DFT results

[optB88-vdW] In2Al2N3As (Pmm2), on the lattice of Ga2Al2N3As: electronic DOS in a window of about ±0.2 eV centered on the Fermi energy = 0.097 states/eV per atom
[vdW-DF3-opt2] Pd2Ga2Ge (P-3m1): electronic DOS in a window of about ±0.2 eV centered on the Fermi energy = 0.327 states/eV per atom
[PBEsol] tetragonal InNbZr2 (P4/mmm): electronic DOS in a window of about ±0.2 eV centered on the Fermi energy = 0.979 states/eV per atom, avg. Fermi velocity vF = 3.491 10⁵ m/s, Hill shear modulus = 45.80 GPa, isotropic Young's modulus in the Voigt–Reuss–Hill (VRH) scheme = 121.3 GPa, elastic stiffness constant C11 = 166.4 GPa, elastic stiffness constant C12 = 101.2 GPa
[vdW-DF3-opt2] cubic Ir3Ru (Pm-3m): electronic DOS in a window of about ±0.2 eV centered on the Fermi energy = 0.944 states/eV per atom, avg. Fermi velocity vF = 6.362 10⁵ m/s, ΔE relative to I4/mmm = -0.42 meV/atom
[LDA] rhombohedral Co3PdSi4 (R3): electronic DOS in a window of about ±0.2 eV centered on the Fermi energy = 0.431 states/eV per atom
[PBEsol] Fe2AlB2 (Cmmm): electronic DOS in a window of about ±0.2 eV centered on the Fermi energy = 0.510 states/eV per atom, spin polarization P close to the Fermi level = -11.42 %, largest atomic spin magnetic moment = 1.187 μB; vs measured: ordered moment 1.22 μB (for Fe, 5 K, SQUID saturation magnetization per Fe atom)
[r2SCAN] orthorhombic GaPd (Pnma), keeping the PdSn lattice: electronic DOS in a window of about ±0.2 eV centered on the Fermi energy = 0.478 states/eV per atom
[r²SCAN+SOC] L12 TiCo3 (Pm-3m) (remark: doubtful): electronic DOS in a window of about ±0.2 eV centered on the Fermi energy = 0.836 states/eV per atom, largest atomic spin magnetic moment = 1.268 μB, magnitude of the largest atomic orbital magnetic moment = 0.056 μB
[SG4] tetragonal AsRh2SiSr (I4mm): electronic DOS in a window of about ±0.2 eV centered on the Fermi energy = 0.532 states/eV per atom
[r2SCAN] tetragonal Al2Ir5La (I4/mmm): electronic DOS in a window of about ±0.2 eV centered on the Fermi energy = 0.502 states/eV per atom
[rVV10] trigonal PtSTe3V (P3m1): electronic DOS in a window of about ±0.2 eV centered on the Fermi energy = 0.598 states/eV per atom, spin polarization P close to the Fermi level = 53.38 %, Hill shear modulus = 18.22 GPa, isotropic Young's modulus in the Voigt–Reuss–Hill (VRH) scheme = 48.18 GPa, elastic stiffness constant C11 = 95.38 GPa, elastic stiffness constant C12 = 43.87 GPa
[revTPSS] orthorhombic AuLa2Rh (Amm2): electronic DOS in a window of about ±0.2 eV centered on the Fermi energy = 0.636 states/eV per atom, avg. Fermi velocity vF = 4.552 10⁵ m/s
[SCAN] NbMo4 (R-3m): electronic DOS in a window of about ±0.2 eV centered on the Fermi energy = 0.465 states/eV per atom
[LDA] cubic Al7Cu (Fm-3m), keeping the AgAl7 lattice (remark: doubtful): electronic DOS in a window of about ±0.2 eV centered on the Fermi energy = 0.324 states/eV per atom
[HSE06] cubic Ca4Pt (Pm-3m): electronic DOS in a window of about ±0.2 eV centered on the Fermi energy = 0.507 states/eV per atom
[r²SCAN+rVV10] rhombohedral Hg3Se2Sn2Te3 (R3m): electronic DOS in a window of about ±0.2 eV centered on the Fermi energy = 0.271 states/eV per atom
[MS2] NbAu (P4/nmm): electronic DOS in a window of about ±0.2 eV centered on the Fermi energy = 0.819 states/eV per atom, avg. Fermi velocity vF = 4.981 10⁵ m/s
[r²SCAN+SOC] monoclinic CoSi2Zr2 (C2/m), -1% uniaxial deformation along [100]: electronic DOS in a window of about ±0.2 eV centered on the Fermi energy = 0.660 states/eV per atom
[rev-vdW-DF2] orthorhombic ordered Ba2Zn0.5Cd0.5 (Cmmm), (001)-plane biaxial strain: -4.5%: electronic DOS in a window of about ±0.2 eV centered on the Fermi energy = 1.009 states/eV per atom, energy difference ΔE with respect to the unstrained lattice = 20.14 meV/atom, average in-plane stress (tensile positive) = -1.713 GPa
[LDA (VWN)] TiNiCuAl (F-43m), at 8 GPa: electronic DOS in a window of about ±0.2 eV centered on the Fermi energy = 0.493 states/eV per atom, avg. Fermi velocity vF = 3.201 10⁵ m/s
[SOGGA11] YAuP2 (I-4m2), on the lattice of YNiP2: electronic DOS in a window of about ±0.2 eV centered on the Fermi energy = 0.204 states/eV per atom, avg. Fermi velocity vF = 5.891 10⁵ m/s, Drude plasma energy ħω_p averaged over directions = 3.562 eV, bare in-plane plasma frequency ωp,ab = 3.749 eV, bare c-axis plasma frequency ωp,c = 3.157 eV, direction-averaged resistivity scaling figure of merit (ρ0λ) = 27.60 10⁻¹⁶ Ω m²
[AM05] W2CuNi (P4/mmm): electronic DOS in a window of about ±0.2 eV centered on the Fermi energy = 1.029 states/eV per atom, avg. Fermi velocity vF = 3.244 10⁵ m/s
[PBEsol] AuAg2Sn2Sb (R-3m): electronic DOS in a window of about ±0.2 eV centered on the Fermi energy = 0.490 states/eV per atom, elastic stiffness constant C11 = 94.46 GPa, elastic stiffness constant C12 = 65.63 GPa, elastic stiffness constant C13 = 36.13 GPa, elastic stiffness constant C33 = 168.7 GPa, elastic stiffness constant C44 = -4.97 GPa
[r²SCAN+SOC] rhombohedral Cd2Ir3Zr2 (R-3m), uniaxial [1-100] strain of +2.4%, laterally clamped: electronic DOS in a window of about ±0.2 eV centered on the Fermi energy = 0.468 states/eV per atom
[r²SCAN+SOC] TiPtS2Se2 (P-3m1): electronic DOS in a window of about ±0.2 eV centered on the Fermi energy = 0.280 states/eV per atom
[LDA] rhombohedral AgMg5 (R32), keeping the Mg5In lattice: electronic DOS in a window of about ±0.2 eV centered on the Fermi energy = 0.326 states/eV per atom
[HSE06] Ti3TaN (Pm-3m), on the lattice of Hf3TaN: electronic DOS in a window of about ±0.2 eV centered on the Fermi energy = 0.388 states/eV per atom
[EV93] Zr2CrMn2Fe (C2/m) (remark: doubtful): electronic DOS in a window of about ±0.2 eV centered on the Fermi energy = 0.796 states/eV per atom, spin polarization P close to the Fermi level = 9.26 %, largest atomic spin magnetic moment = 2.442 μB
[HSE06] tetragonal Ga2La3 (I4/mmm), +3% equibiaxial strain in (001), other strain components zero: electronic DOS in a window of about ±0.2 eV centered on the Fermi energy = 0.975 states/eV per atom
[PBEsol] tetragonal CuMgSi2Sr (I-4m2), keeping the SrMgAuSi2 lattice: electronic DOS in a window of about ±0.2 eV centered on the Fermi energy = 0.240 states/eV per atom, Drude plasma energy ħω_p averaged over directions = 4.217 eV, bare in-plane plasma frequency ωp,ab = 4.406 eV, bare c-axis plasma frequency ωp,c = 3.812 eV, direction-averaged resistivity scaling figure of merit (ρ0λ) = 21.17 10⁻¹⁶ Ω m², in-plane ρ0 × λ (⊥ c) = 20.11 10⁻¹⁶ Ω m²
[LDA] ZrFeRhGa (F-43m), at 3 GPa: electronic DOS in a window of about ±0.2 eV centered on the Fermi energy = 0.169 states/eV per atom, avg. Fermi velocity vF = 2.921 10⁵ m/s
[PBEsol] tetragonal ScSiY (I4/mmm): electronic DOS in a window of about ±0.2 eV centered on the Fermi energy = 1.302 states/eV per atom, Hill shear modulus = 49.93 GPa, isotropic Young's modulus in the Voigt–Reuss–Hill (VRH) scheme = 123.2 GPa, elastic stiffness constant C11 = 120.8 GPa, elastic stiffness constant C12 = 55.86 GPa, elastic stiffness constant C13 = 39.37 GPa